Compound; Symmetry; Method; Remark; Calculated band gap [eV]; expt.
Pb3O(BO3)F; Pbcm, orthorhombic; DD-r²SCANH with spin-orbit coupling; -; 3.80; -
NaBiO2; C2/c, monoclinic; PBE; -; 1.22; -
BaSrNF; R3m, rhombohedral; HSE06; -; 2.52; -
Ca3TlAs3; Pnma, orthorhombic; r²SCAN; -; 0.42; -
RbBiS2; R-3m, rhombohedral; r²SCAN; -; 1.68; band gap = 1.36 eV (300 K, thermal gap)
GeP2; P-42_1m, tetragonal; r²SCAN+rVV10; -; 1.12; -
KCa2YO4; Cmmm, orthorhombic; HSE06; -; 5.16; -
Na2Ni3S4; Fddd, orthorhombic; HSE06; -; 1.85; -
TbScO3; Pnma; r²SCAN; 4f levels left out; 5.07; TbScO3 (Pnma): band gap = 5.61 eV (film, ellipsometry)
Li5NCl2; R-3m, rhombohedral; r²SCAN; -; 2.53; -
CuGe2N3; Cmc21; HSE06; -; 1.64; -
ZrTiO4; P2_12_12, orthorhombic; HSE06; -; 4.35; ZrTiO4 (alloy, Pbcn): band gap = 3.65 eV (diffuse reflectance at room temperature)
AgBiSCl2; Cmcm, orthorhombic; HSE06; -; 1.97; -
HgCl; I4/mmm, tetragonal; r²SCAN+rVV10; -; 2.67; band gap = 3.5 eV
TlCaI3; Cmcm, orthorhombic; HSE06; -; 4.08; -
LiSn; Pm-3m, cubic; r²SCAN; -; 0.00; LiSn (phase not stated): band gap = 0 eV (metallic, no gap)
NaBiF4; P3, trigonal; G0W0 with spin-orbit coupling; -; 6.91; -
Li2CdZnP2; R3m, rhombohedral; HSE06; -; 1.81; -
Pb3Sb2Te2S4; R-3m, rhombohedral; HSE06; -; 0.61; -
Sr2CuInO3S; P4/nmm, tetragonal; HSE06; -; 2.01; band gap = 2.29 eV (powder, diffuse reflectance)
Ca2SbCl; R-3m, rhombohedral; G0W0 with spin-orbit coupling; -; 1.68; -
Ba3GeS4; R3m, rhombohedral; r²SCAN; -; 1.65; -
BaZn2Cl6; P2, monoclinic; HSE06; -; 5.86; -
Bi4CdTe7; P-3m1; r²SCAN+rVV10; -; 0.66; -
cubic Li3N; -; HSE06; -; 4.95; Li3N (P6/mmm): band gap = 2.2 eV (300 K)
NaBi5S8; C2/m, monoclinic; HSE06; -; 1.42; -
Mg4Hg3F12; R3, rhombohedral; HSE06; -; 4.16; -
K2O; Pnma, orthorhombic; HSE06; -; 3.83; -
Cd2AsCl2; C2/m, monoclinic; r²SCAN+rVV10; -; 1.93; -
SrCdSbH; P3m1, trigonal; DD-r²SCANH with spin-orbit coupling; -; 1.75; -
CsPd5AuI2; P4/mmm, tetragonal; r²SCAN; -; 0.00; -
Y2W3O12; C2/c, monoclinic; HSE06; -; 5.25; -